Computed values

We ran MACE-MPA-0 (machine-learned potential) on O3 Pb1 Si1 in Pm-3m, cubic and found that its cell volume per atom is 11 Å³ per atom. As measured, O3 Pb1 Si1 (P2/c) has a volume of 14.93 Å³/atom (diffraction).
When Ni1 Pt1 in C2/m, monoclinic is calculated with r2SCAN, the cell volume per atom is 13 Å³ per atom.
When Bi at the Te position (site 7 of 8) in Hg10 S1 Se1 Te8 in P1, triclinic (1 in 16) is calculated with r2SCAN+D4 (remark: doubtful: it includes the strain energy of another functional's geometry), the energy of substitution is 1.2 eV.
We ran DD-r2SCANH on Sb at the Ti position in LiNbO3-type MgTiO3 in R3c, rhombohedral (1 in 8) (remark: doubtful: a hybrid seldom loses a moment, so this one has probably kept a false state from its start) and found that its calculated energy gap between occupied and unoccupied states is 0.000 eV, its net magnetic moment of the simulation cell (spin only) is 0.000 μ_B and its largest on-site spin moment is 0.000 μ_B.
When Zn4In4GaGe3 in P1 is calculated with SevenNet-l3i5 (machine-learned potential) (remark: doubtful: it relaxed to a cell whose proportions differ from the given one's by over 8%), the cell volume per atom is 21 Å³ per atom.
We ran PBEsol on the (11-20) surface of NaLi2LaP2 in P-3m1 (6.4 Å film) and found that its conduction band minimum below the vacuum level is 3.0 eV.
We ran HISS on an In3 Pt2 Y2(001) slab in C2/m, monoclinic (20.3 Å film) and found that its work function φ is 4.1 eV.
We ran r2SCAN on an Ir1 Ti1 V2(110) slab in Ama2, orthorhombic (7.8 Å film) and found that its DOS within ~0.2 eV of EF is 1.163 states/eV per atom.
We ran PBEsol on MgHg3STe3 in Cm and found that its calculated bandgap energy is 0.0 eV.
We ran MS2 on K2Cu2SiC3 in I4mm and found that its effective mass of electrons is 0.47 mₑ.
We ran r2SCAN+rVV10 on a half-Heusler NaCdAs(110) slab (13.8 Å film) and found that its conduction band minimum below the vacuum level is 3.3 eV.
We ran HISS on a Cu1 F6 Mg1 Na1(11-20) slab in P312, trigonal (10.3 Å film) (remark: doubtful: the run may have ended in a false, metastable or unconverged electronic or spin state) and found that its ionization energy is 10.6 eV.
When I at the Te position (next to 5 Ba and 1 Ca) in Ba3 Ca1 Te4 in Cmmm, orthorhombic (1 in 16) is calculated with MS0 (remark: doubtful: it includes the strain energy of another functional's geometry), the energy of substitution is 0.6 eV.
When CaCo2Sn2 in I4/mmm is calculated with PET-OMat-S (machine-learned potential), the C44 is 25.66 GPa, the Poisson's ratio from the Hill-averaged bulk and shear moduli is 0.329, the speed of sound (longitudinal, polycrystalline) is 4.136 km s⁻¹, the polycrystalline shear wave velocity is 2.088 km s⁻¹ and the Debye temperature from elastic constants is 255.3 K.
When Hf1 N3 Nb1 Zr1 in P-6m2, hexagonal is calculated with MS1, the DOS within ~0.4 eV of EF is 0.233 states/eV per atom.
We ran MACE-MPA-0 (machine-learned potential) on Cd2 Hg5 S6 Se2 Zn1 in P1, triclinic and found that its bulk elastic modulus is 46 GPa.
When a neutral W antisite on the Ta site in Mo1 Ta3 W4 in R3, rhombohedral (32-atom cell) is calculated with r2SCAN+rVV10, the DOS within ~0.4 eV of EF is 0.687 states/eV per atom.
When an Al3 Ir1 Mg2(10-10) slab in P63/mmc, hexagonal (13.6 Å film) is calculated with HSE06, the DOS within ~0.2 eV of EF is 0.327 states/eV per atom.
When a Cu1 Nb2 Si2(010) slab in Immm, orthorhombic (12.9 Å film) is calculated with HSE03, the DOS within ~0.2 eV of EF is 0.472 states/eV per atom.
When a neutral Ru vacancy defect (next to 6 Ru and 8 Ti) in Ru3 Sc1 Ti2 in P4/mmm, tetragonal (54-atom cell) is calculated with r2SCAN, the DOS within ~0.4 eV of EF is 0.398 states/eV per atom.
We ran HISS on a Bi2 S1 Se2(001) slab in Pnma, orthorhombic (11.5 Å film) (remark: doubtful: it includes the strain energy of another functional's geometry) and found that its surface energy σ is 0.2 J/m2.
We ran WC on O4 V2 Zn1 in P3m1, trigonal and found that its DOS within ~0.4 eV of EF is 0.581 states/eV per atom, its near-EF spin polarization is 80.85 % and its largest on-site spin moment is 1.826 μ_B. Experiment gives O4 V2 Zn1 (Fd-3m) an ordered moment of 0.8 μB (for V).
We ran PBEsol+SOC on a nanosheet of Br6 Cu2 Mo1 in R-3, rhombohedral (1 layer) and found that its calculated bandgap energy is 0.0 eV.
When the (110) surface of Y3Cu4Zn2 in C2/m (11.6 Å film) is calculated with HISS, the DOS within ~0.2 eV of EF is 0.579 states/eV per atom.